Mg2LaTaO6 (space group R-3) (+3% uniaxial strain along [11-20], other dimensions held) was studied in r2SCAN (remark: doubtful), where its hole eff. mass (directional harmonic avg.) equals 2.714 m_e.

Within AM05, Ca₂TiO₄ (space group I4/mmm, tetragonal) is found to have a hole eff. mass (directional harmonic avg.) of 1.356 m_e.

C₆H₈N₈O₈ (space group C2/m, monoclinic) (at 4.5 GPa) was studied in r²SCAN+D3(BJ), where its hole eff. mass (directional harmonic avg.) equals 1.005 m_e.

Within rev-vdW-DF2, HfSn₂SSe₅ (space group P3m1, trigonal) (+1.5% uniaxial strain along [1-100]) (remark: doubtful: two programs disagree under rev-vdW-DF2) is found to have a hole eff. mass (directional harmonic avg.) of 0.752 m_e.

Within rVV10, C9H10N2 (space group P21) (remark: doubtful) is found to have a hole eff. mass (directional harmonic avg.) of 2.998 m_e.

Within PBEsol, KBi2NbO6 (space group R3) (remark: doubtful) is found to have a hole eff. mass (directional harmonic avg.) of 3.843 m_e.

Ca₃Hf₂S₇ (space group I4/mmm, tetragonal) was studied in BLYP (remark: doubtful: the gap is so narrow that the bands may be inverted), where its hole eff. mass (directional harmonic avg.) equals 0.668 m_e.

NaAgC2 (space group P42/mmc) was studied in TASK, where its hole eff. mass (directional harmonic avg.) equals 1.172 m_e.

Within PBEsol, CaIrO3-type MgSiO₃ (+2.4% uniaxial strain along [100], other dimensions held) (remark: doubtful) is found to have a hole eff. mass (directional harmonic avg.) of 1.556 m_e.

HfS2 (space group Pca21) was studied in BLYP, where its hole eff. mass (directional harmonic avg.) equals 0.376 m_e.

Within HSE06, Li2CdSTe (space group P3m1) (+4.5% biaxial strain in the (0001) plane) (remark: doubtful: two programs disagree under PBEsol) is found to have a hole eff. mass (directional harmonic avg.) of 0.598 m_e.

SeS (space group P1, triclinic) (+3% biaxial strain in the (001) plane, other dimensions held) was studied in LDA (remark: doubtful), where its hole eff. mass (directional harmonic avg.) equals 0.992 m_e.

chalcopyrite CuGaTe₂ (space group I-42d, tetragonal) (+3% uniaxial strain along [100], other dimensions held) was studied in optB88-vdW (remark: doubtful: the gap is so narrow that the bands may be inverted), where its hole eff. mass (directional harmonic avg.) equals 0.071 m_e. Measurements on CuGaTe2 (I-42d) find a hole mass of 0.65 m_e (powder, doped, 300 K, density-of-states mass from measured Seebeck and Hall data).

In₄Ga₂Se₅S (space group P3m1, trigonal) was studied in rev-vdW-DF2 (remark: doubtful: the gap is so narrow that the bands may be inverted), where its hole eff. mass (directional harmonic avg.) equals 0.090 m_e.

Within HISS, MnGe₄Se₅ (space group I4, tetragonal) (remark: not the ground state) is found to have a hole eff. mass (directional harmonic avg.) of 0.293 m_e and a maximum local spin moment of 4.672 μB.

Within AK13, Ti₃Pt₂NiSi₃ (space group P3m1, trigonal) (remark: doubtful) is found to have a hole eff. mass (directional harmonic avg.) of 0.979 m_e.

CsK₂Ag₃C₆ (space group C2/m, monoclinic) was studied in PBEsol, where its hole eff. mass (directional harmonic avg.) equals 0.960 m_e.

Ge2ZnO3 (space group P21/m) (on the lattice of Sn2ZnO3) was studied in r²SCAN+rVV10, where its hole eff. mass (directional harmonic avg.) equals 2.972 m_e.

Na₃ScCl₆ (space group R3, rhombohedral) (on the lattice of Na3LuCl6) was studied in HLE17 (remark: doubtful), where its hole eff. mass (directional harmonic avg.) equals 7.980 m_e.

C₂H₆N₄Se₂ (space group P2₁/c, monoclinic) (at 4.5 GPa) was studied in r²SCAN+D3(BJ) (remark: doubtful), where its hole eff. mass (directional harmonic avg.) equals 1.751 m_e.

Within SCAN+rVV10, ScSn₂TaO₆ (space group Fm-3m, cubic) is found to have a hole eff. mass (directional harmonic avg.) of 0.404 m_e and a median optical excitation energy of 5.569 eV.

CaMgLa2O5 (space group Immm) was studied in r2SCAN, where its hole eff. mass (directional harmonic avg.) equals 1.376 m_e.

In5Al3PSb7 (space group Pmm2) was studied in r2SCAN, where its hole eff. mass (directional harmonic avg.) equals 0.100 m_e.

ordered GaO₃Br₀.₅Cl₀.₅ (space group R3m, rhombohedral) was studied in PBEsol, where its hole eff. mass (directional harmonic avg.) equals 2.689 m_e, its arithmetic mean of the Voigt and Reuss shear moduli equals 10.12 GPa, its modulus of elasticity (Hill average) equals 25.21 GPa, its elastic stiffness coefficient c11 equals 45.55 GPa and its elastic stiffness coefficient c12 equals 17.66 GPa.